Computed values

| crystal | space group | method | remark | ω_max(Γ) [1/cm] | experiment |
|---|---|---|---|---|---|
| ZrS2 | C2/m | PET-OMAD-S (machine-learned potential) | without LO-TO splitting | 396 | ZrS2 (1T trigonal (phase I), P-3m1): highest zone-centre phonon 332.7 cm⁻¹ (powder, Raman scattering) |